How well do first-principles methods describe Zn4V2O9 (P21)?

### Volume
| source | value | notes |
|---|---|---|
| r²SCAN | 12.03 Å³/atom | calculated |
| r²SCAN+U | 12.04 Å³/atom | calculated |
| HSE | 12.2 Å³/atom | calculated |
| lab | 12.17 Å³/atom | diffraction |